Bi8 Co1 O32 V7 (P1) by DFT (r2SCAN) => largest atomic moment 2.15 μB, magnetisation 0.00 T, lead of parallel spins over the best other order -4 meV per magnetic atom
Nb1 Te5 (P2_1/m) by r2SCAN+D4 => largest atomic moment 0.35 μB, magnetisation 0.01 T, size of the spin polarisation at Fermi level 1 %, lead of parallel spins over the best other order -8 meV per magnetic atom
Ag24 Mn1 P24 S23 (P1) by DFT (r2SCAN) (remark: the magnetic order is undecided) => largest atomic moment 4.10 μB, magnetisation 0.04 T, lead of parallel spins over the best other order 0.0 meV per magnetic atom
CrVO4-III by hybrid DFT (HSE06) => largest atomic moment 2.42 μB, magnetisation 0.00 T, lead of parallel spins over the best other order -9 meV per magnetic atom; vs expt.: ordered moment = 2.1 μB (powder, for Cr, 4.2 K, low-resolution neutron diffraction)